Computed values

PBEsol+U gives HgZn₃Te₄ [P3m1] a V/N of 29.1 Å³/atom.

DFT-LDA predicts that Ba₄SbTe₂Br [I4/mmm] has a V/N of 39.8 Å³/atom.

r2SCAN meta-GGA gives HfV₂MoO₆ [R3] (remark: doubtful) a V/N of 11.2 Å³/atom.

HSE06 hybrid DFT gives In₃AlO₆ [R3] a V/N of 11.5 Å³/atom.

HSE06 hybrid DFT predicts that B19 MoRh has a V/N of 14.2 Å³/atom.

DFT (PBEsol) predicts that Ga₉NAs₈ [P31m] (+0.8% biaxial strain in the (10-10) plane) has a V/N of 21.4 Å³/atom.

OFR2 gives Ti₂Cd [P6₃/mmc] a V/N of 18.2 Å³/atom. As measured, Ti2Cd (I4/mmm) has a volume of 18.36 Å³/atom (diffraction).

HSE06 hybrid DFT gives Zn₂Si [Fm3̄m] a V/N of 17.2 Å³/atom.